{"formula": "In2LaNi2", "sg": "I4/mmm", "xc": "r²SCAN", "volume [Å³/atom]": 21.0}
{"formula": "CsF6In2Rb", "sg": "I-4", "xc": "r²SCAN", "volume [Å³/atom]": 20.1}
{"formula": "Ba4FI4N", "sg": "I222", "xc": "r²SCAN+rVV10", "volume [Å³/atom]": 36.1}
{"formula": "AgCs2F6Ni", "sg": "Cmmm", "xc": "r²SCAN+U", "volume [Å³/atom]": 16.3}
{"formula": "Br2HTlV", "sg": "Amm2", "xc": "r²SCAN+U+rVV10", "volume [Å³/atom]": 25.2}
{"formula": "Li2Mn2OS2", "sg": "I4/mmm", "xc": "r²SCAN+rVV10", "volume [Å³/atom]": 14.8}
{"formula": "hexagonal GaS", "experimental value": "volume 21.57 Å³/atom (diffraction)", "xc": "r²SCAN", "volume [Å³/atom]": 22.6}
{"formula": "ErGePt", "sg": "Pnma", "xc": "PBE", "volume [Å³/atom]": 19.3}
{"formula": "β-BrCu", "sg": "P6_3mc", "experimental value": "volume 23.77 Å³/atom (diffraction)", "xc": "r²SCAN+rVV10", "volume [Å³/atom]": 22.2}
{"formula": "Mg5Hg3F12", "sg": "P-31m", "xc": "r²SCAN", "volume [Å³/atom]": 16.6}
{"formula": "CsSbBr6", "sg": "R-3m", "xc": "r²SCAN+rVV10", "volume [Å³/atom]": 35.0}
{"formula": "GeTi9", "sg": "Amm2", "xc": "r²SCAN", "volume [Å³/atom]": 16.8}